First-principles data

compound, space group, case, measured, method, remark, cell volume per atom [Å^3/atom]
Al4Se3S, P3m1, -, -, PBE+D3(BJ), doubtful, 23.8
MoNbN2, P3m1, -, -, DFT (PBEsol), -, 12.3
SnSrAg2S4, C2/m, -, -, DFT-LDA, -, 20.1
FeCoNi, P2/m, -0.8% uniaxial strain along [001], -, EAM (force field), -, 11.2
Ni5Pt3CoFe3, Pmm2, -, -, PET-OMat-S (machine-learned potential), -, 12.4
Ge3Si2, R-3m, -2.4% isotropic strain within the (0001) plane, -, r2SCAN meta-GGA, -, 20.9
Co8Nb3Ta, P3m1, ferromagnetic, -, DFT (PBEsol), -, 12.2
SrAgAs, P63/mmc, -, volume 24.55 Å³/atom (diffraction), PET-MAD-S 1.6 (machine-learned potential), -, 24.8
Nb2Li16N8O, R-3, +1.6% isotropic strain within the (0001) plane, -, DFT (PBE), -, 9.9
InCuPI, I2_12_12_1, +1.5% isotropic strain within the (100) plane, -, PET-OMat-S (machine-learned potential), -, 28.1
MnZnTiO4, Imma, -1.5% uniaxial strain along [001], -, SevenNet-0 (machine-learned potential), -, 11.6
CdZnSeTe, Pm, +2% biaxial strain in the (001) plane, -, DFT (PBE), -, 30.2
Al3Cu, P4/mmm, -, -, EAM (force field), -, 14.1
InGaAl2Sb4, Pmm2, at 4 GPa, -, PET-OMAD-S (machine-learned potential), -, 28.1
wurtzite SiGe, P6_3mc, -, -, DFT-LDA, -, 20.6
NbTaLi2S6, R3, -, -, SevenNet-l3i5 (machine-learned potential), -, 19.4
Ti2ZrHfO8, Pm, [001] axis strained uniaxially by +1%, -, MACE-MPA-0+D3(BJ) (machine-learned potential), -, 19.2
Hf2Ti3C2N3, R3m, -2.4% isotropic strain within the (0001) plane, -, DFT (PBE), -, 10.4
Al6N3P2As, P3m1, -, -, DFT (PBEsol), -, 15.3
HgCd3Se2Te2, Pmm2, -2% isotropic strain within the (001) plane, -, PBE+D3, -, 32.0
defect chalcopyrite ZnGa2Te4, I-4, -, -, DFT (PBEsol), -, 29.6
W2Se3Te, P3m1, -, -, optB88-vdW, -, 22.8
ZrO2, P42/nmc, +1% uniaxial strain along [110], unstrained ZrO2 (P42/nmc): volume 11.13 Å³/atom (diffraction), DFT (PBE), -, 11.6
Hf2CN, R-3m, +3% isotropic strain within the (11-20) plane, -, DFT (PBE), -, 12.7